Simulation summary

tetragonal H (I4/mmm) by r2SCAN+D3(BJ) -> lowest optical phonon at the zone centre (negative if imaginary) 189.7 cm⁻¹
orthorhombic Zr<sub>5</sub>Cd (Cmmm) by r2SCAN -> density 6.957 g/cm³, mean distance to the nearest neighbour 3.167 Å, lattice constant a 4.492 Å, lattice constant b 13.53 Å, lattice constant c 4.467 Å, mean distance from the Cd site to its 12 nearest neighbours 3.171 Å
trigonal GeSi<sub>5</sub> (P3m1), ε<sub>biax</sub> = -2.25% in the (0001) plane by r2SCAN -> volume 19.8 Å³ per atom
tetragonal SrCaWMoO<sub>8</sub> (I-4) by r2SCAN -> lowest optical phonon at the zone centre (negative if imaginary) 87.76 cm⁻¹
fluorite CdF<sub>2</sub>, -2.25% [111] uniaxial strain by PBEsol (remark: without LO-TO splitting) -> highest zone-center phonon frequency 307 cm⁻¹ [observed: unstrained CdF2 (Fm-3m): highest zone-centre phonon = 315 cm⁻¹ (300 K, Raman scattering)]
Mg4SSe2Te (Pmm2) by HSE06 -> density 3.183 g/cm³, mean distance to the nearest neighbour 2.571 Å, lattice constant a 4.260 Å, lattice constant b 4.262 Å, lattice constant c 11.92 Å, mean distance from the Mg site to its 4 nearest neighbours 2.603 Å
orthorhombic Hg<sub>2</sub>SeTe (Pmmn), constrained to the Sn<sub>2</sub>SeTe lattice by HSE06 -> theoretical band gap 0.00 eV
cubic CaMg<sub>7</sub>Se<sub>8</sub> (F-43m) by r2SCAN -> mean lattice thermal conductivity at 300 K 7.643 W/(m K), mean lattice thermal conductivity at 300 K with a single isotope of each element 8.003 W/(m K)